When RuIn<sub>2</sub> intermetallic (#140) (at the lattice parameters of RuSn<sub>2</sub>) is calculated with r2SCAN, the density of states within about 0.4 eV of the Fermi level is 0.517 states/eV per atom, the shear modulus (Hill average) is 66.29 GPa, the Young's modulus (Hill average) is 152.7 GPa, the elastic constant C11 is 136.5 GPa, the elastic constant C12 is 73.71 GPa and the elastic constant C13 is 17.80 GPa. We ran PBEsol on mercury lead manganese telluride (HgPbMn<sub>2</sub>Te<sub>4</sub>) (#12) and found that its volume is 26.0 Å³/atom. When AuPd2CuSn2 (P3m1) is calculated with PET-OMat-S (machine-learned potential), the formation energy is -0.27 eV/atom. When In2AlN3 (P3m1) is calculated with r2SCAN, the calculated smallest direct gap is 0.719 eV. When C3Si3N8 (P-6) is calculated with PBEsol, the transverse speed of sound in a polycrystal is 6.944 km/s and the elastic Debye temperature is 1140 K. When NiAs-type NbS is calculated with PBEsol, the volume is 15.1 Å³/atom. Measurements on it find a volume of 15.42 Å³/atom (diffraction). We ran HSE12s on gadolinium carbide (GdC<sub>2</sub>) (#15) and found that its volume is 14.7 Å³/atom. When magnesium palladium phosphide (Mg<sub>2</sub>Pd<sub>5</sub>P<sub>2</sub>) (#123) is calculated with PBEsol, the density of states within about 0.2 eV of the Fermi level is 0.225 states/eV per atom, the shear modulus (Hill average) is 52.69 GPa, the Young's modulus (Hill average) is 141.2 GPa, the elastic constant C11 is 212.9 GPa, the elastic constant C12 is 84.72 GPa and the elastic constant C13 is 129.6 GPa. When SrCaMg2Zn2Ge4 (C222) (-2% uniaxial strain along [001]) is calculated with PET-OMAD-S (machine-learned potential), the energy relative to the unstrained cell is 1.640 meV/atom and the uniaxial stress, positive in tension is -1.327 GPa. We ran r2SCAN on LaNbCo<sub>4</sub> intermetallic (#216) and found that its density of states within about 0.2 eV of the Fermi level is 1.270 states/eV per atom. When C<sub>16</sub>H<sub>8</sub>N<sub>2</sub> (#2) is calculated with optB86b-vdW, the mean electron effective mass is 2.24 m_e. We ran HSE06 on tin lead silicide (Sn<sub>2</sub>Pb<sub>3</sub>Si<sub>3</sub>) (#38) ((001)-plane biaxial strain: +1.5%, cell clamped out of plane) and found that its calculated band gap is 0.00 eV. When SSe<sub>3</sub>Si<sub>2</sub> (#12) (C2/m ordering, 50% unlike pairs) is calculated with LDA, the mean electron effective mass is 0.89 m_e. We ran PET-OMAD-S (machine-learned potential) on As<sub>4</sub>HgMgSi<sub>2</sub> (#42) and found that its volume is 23.6 Å³/atom. We ran PBEsol on a 2D form of Sb<sub>2</sub>Te<sub>3</sub> and found that its ionization energy is 4.84 eV. We ran PBEsol on barium mercury copper phosphide (BaHgCu<sub>2</sub>P<sub>2</sub>) (#164) and found that its formation energy is -0.32 eV/atom.